formula  space group  case  method  remark  result  experiment
Sr6RhCu5As6  No. 189  -  HSE  -  net moment 0.0 μB per atom  -
Na2NiGa6Al20O41  No. 12  -  HSE  -  calculated band gap 4.4 eV  -
delafossite CuCoO2  No. 166  -  r²SCAN  -  shear modulus 78 GPa; Young's modulus 207 GPa  -
Ca2ScO3  No. 139  -  r²SCAN  -  energy of formation -3.1 eV per atom  -
α-nickel molybdate  -  -  r2SCAN+U  -  calculated least direct gap 3.20 eV; calculated band gap with spin-orbit coupling 3.12 eV  smallest direct gap = 2.99 eV (single crystal, 295 K, optical absorption), optical gap = 2.81 eV (powder, UV-Vis diffuse reflectance)
BaSr2Be2O3Te2  No. 155  -  HSE  -  energy of formation -2.5 eV per atom  -
Ca2NF (calcium nitride fluoride)  No. 141  -  HSE  -  calculated least direct gap 3.11 eV; density 3.04 g/cm³; energy above competing phases -58 meV/atom  -
NaCa13Cm(O2)15  No. 79  -  HSE  -  calculated band gap 5.2 eV  -
Ba2PbWO6  No. 12  -  HSEsol  -  energy of formation -2.4 eV per atom  -
Na3InV2O8  No. 58  -  r²SCAN  -  bulk modulus 80 GPa  -
SnP2O7 (tin(IV) pyrophosphate)  No. 2  (001) surface plane  band alignment in G0W0 (on r2SCAN's bands)  -  ionisation energy by G0W0 10.69 eV; electron affinity by G0W0 at the most stable face 2.74 eV  -
pyrite-type ruthenium ditelluride  -  start: HSE06  GW (G0W0 from HSE06)  -  calculated band gap 0.5 eV  band gap = 0.39 eV (single crystal, optical absorption)
Ba2HfZrN4  Pmma  (001) surface  r²SCAN  on (001), C next to Ba, H to N  energy of CH4's fragments side by side in r2SCAN 0.00 eV  -
ZnGeO3 (zinc metagermanate)  No. 127  -  r2SCAN+rVV10  -  net moment 0.0 μB per atom  -
Ta2NiPt3  No. 25  -  r²SCAN  -  density 18.39 g/cm³; energy above competing phases 25 meV/atom; cohesive energy 6.94 eV/atom; states at Fermi level 0.55 per eV per atom  -
HfPo2  P-3m1  -  r2SCAN+rVV10  -  net moment 0.0 μB per atom  -